Calculated properties

Compound  Space group  System  Theory  Remark  Result  measured
calcium zinc germanide Ca2ZnGe  P21/m, monoclinic  -  r2SCAN meta-GGA  -  average vacancy-set energy 1.52 eV  -
Nb2Mo2C3  C2/m  dilute Mg solute  r2SCAN meta-GGA  -  dilute heat of solution of Mg 0.27 eV; heat of solution of magnesium at its solubility limit 0.27 eV; change in supercell volume due to one Mg atom -1.5 Å³  -
GaSiO3  P-31m, trigonal  -  G0W0@r2SCAN  -  theoretical G₀W₀ quasiparticle band gap 6.63 eV  -
lithium oxalate  P21/c, monoclinic  -  HSE06 hybrid DFT  -  theoretical direct gap Eg^dir 5.30 eV  -
BiSb3Te6  Pmc21, orthorhombic  -  HSE06 hybrid DFT  -  theoretical electronic band gap 0.87 eV  BiSb3Te6 (alloy, R-3m): band gap 0.17 eV (FTIR absorption edge)
ordered Cd0.75Zn0.25Te  I-42m, tetragonal  tin-on-tellurium substitution  the study of a defect (r2SCAN+rVV10, against HSE06's band edges)  -  defect formation energy at mid-gap under the most favorable growth conditions 2.03 eV; defect formation energy E_f (most stable site, EF at mid-gap, growth conditions favoring the defect) 2.03 eV  -
RbCu2In9  P6/mmm  -  r2SCAN+rVV10  -  relative area of the {0001} form in the equilibrium morphology 10.3 %  -
iron rhodium germanide Fe3Rh4Ge  P4/mmm, tetragonal  (112) face  RPBE  -  DFT (RPBE) adsorption energy for H* -0.54 eV; DFT (RPBE) adsorption energy for S* -1.878 eV; DFT-RPBE ΔΔE_ads(H − S) 1.34 eV  -
rubidium indium telluride RbInTe2  I4/mcm, tetragonal  temperature: 300, doping: 20  r2SCAN with spin-orbit coupling  -  electron m*_cond at n = 10²⁰ cm⁻³ and 300 K 0.41 m₀; doping-optimized n-type power factor at room temperature for a 10 fs scattering time 2.5 μW/(cm K²); (S²σ)_max for electron doping along the highest-PF axis (CRTA, τ = 10 fs, T = 300 K) 3.2 μW/(cm K²); transport effective mass of holes for p = 10²⁰ cm⁻³ at room temperature 1.13 m₀; p-type power factor maximised over carrier concentration at room temperature for a 10 fs scattering time 6.6 μW/(cm K²); maximum p-type power factor along the best axis at room temperature (τ = 10 fs) 8.9 μW/(cm K²)  -
strontium hafnium sulfide Sr2HfS4  Pbca, orthorhombic  -  r2SCAN meta-GGA  -  magnetization M 0.00 Bohr magnetons per atom  -
Pr2C2S  C2/c, monoclinic  -  HSE06 hybrid DFT  4f levels left out  theoretical electronic band gap 0.00 eV  -
chromium titanium molybdenum fluoride Cr8TiMo7F48  R-3, rhombohedral  -  r2SCAN+U  -  G-modulus 31 GPa; E 71 GPa  -
Sb5Se5S2(201) slab  C2/m, monoclinic  -  r2SCAN meta-GGA  -  surface energy per unit area 0.09 J/m²  -
Ca-La-Pt compound Ca3La3Pt4  Amm2, orthorhombic  -  r2SCAN+rVV10  -  magnetization M 0.00 Bohr magnetons per atom  -
zirconium germanide Zr5Ge3  P63/mcm, hexagonal  -  a learned potential, on slabs that it relaxed and DFT didn't  -  area-weighted surface energy of the Wulff shape (MLIP-relaxed slabs, no DFT relaxation) 2.10 J/m²; area fraction of the dominant facet family in the Wulff shape (MLIP-relaxed slabs, no DFT relaxation) 31 %; equilibrium morphology flatness from MLFF-optimised slabs without DFT re-optimisation 1.122; equilibrium morphology elongation (slabs optimised with an ML potential, not with DFT) 1; equilibrium morphology sphericity (slabs optimised by ML potential, not by DFT) 0.97  -
bismuth indium telluride BiInTe  Pbam, orthorhombic  -  r2SCAN+rVV10  -  volume 34.9 Å³ per atom  -